Li$_2$PbGeS$_4$ in I-4, no. 82, (001) biaxial strain, ε = -3%
functional: PBE+D3
average volume per atom: 23.3 Å3/atom

rock-salt silver(I) chloride
functional: r²SCAN
average volume per atom: 21.3 Å3/atom
observed: volume = 21.33 Å³/atom (diffraction)

TlIn in R-3m, no. 166
functional: DFT-LDA
average volume per atom: 26.2 Å3/atom

ordered Si$_{0.5}$Ge$_{0.5}$ in P3m1, no. 156, (0001) biaxial strain, ε = +2.4%
functional: GGA-PBEsol
average volume per atom: 22.3 Å3/atom

HfZr$_2$TaSi$_4$ in Pmmm, no. 47, at 3 gigapascals
functional: PET-MAD-S 1.6 (machine-learned potential)
average volume per atom: 17.0 Å3/atom

SnSi$_6$ in R3m, no. 160
functional: CHGNet 0.3.0 (machine-learned potential)
average volume per atom: 22.5 Å3/atom

LiCoGe$_2$O$_6$ in C2/c, no. 15
functional: PBE+U
average volume per atom: 11.5 Å3/atom

TiSnS$_3$Se in P3m1, no. 156
functional: PBE+D3(BJ)
average volume per atom: 21.2 Å3/atom

Ba$_2$CdGeO$_5$ in Pmm2, no. 25
functional: GGA-PBE
average volume per atom: 17.5 Å3/atom

TlInSSe in P4/mmm, no. 123
functional: GGA-PBE
average volume per atom: 25.3 Å3/atom

Zn4HfGeSi2N8 in P1
functional: GGA-PBE
average volume per atom: 11.6 Å3/atom

InCuS in Cmme, no. 67
functional: SevenNet-l3i5 (machine-learned potential)
remark: doubtful: it relaxed to a cell whose proportions differ from the given one's by over 8%
average volume per atom: 28.3 Å3/atom

In2Ga2P3Sb in Amm2, +3% biaxial strain in the (010) plane
functional: MACE-MPA-0 (machine-learned potential)
average volume per atom: 26.8 Å3/atom

Cu$_4$AlGa$_3$O$_8$ in P-3m1, no. 164, (0001) biaxial strain, ε = -1.2%
functional: PET-OMAD-S (machine-learned potential)
average volume per atom: 10.5 Å3/atom

PbPSe$_3$ in P2$_1$/c, no. 14
functional: PET-OMat-S (machine-learned potential)
average volume per atom: 27.5 Å3/atom

Sn$_2$CO$_2$ in I-4m2, no. 119, at 3 gigapascals
functional: GGA-PBE
average volume per atom: 14.4 Å3/atom